Computed values

Ta₃V₃GaGe (R3), (101̄0)-plane biaxial strain: -1.5%
functional: PET-MAD-S 1.6 (machine-learned potential)
volume: 15.1 A^3/atom

As₂Te₃ (arsenic tritelluride) (C2/m)
functional: SevenNet-l3i5+D3(BJ) (machine-learned potential)
volume: 27.5 A^3/atom
experiment: volume 28.47 Å³/atom (diffraction)

AuAl₅S₈ (F4̄3m)
functional: PBE+D4
volume: 18.1 A^3/atom

Zr₅CN₄ (R3̄m)
functional: RPBE
volume: 12.5 A^3/atom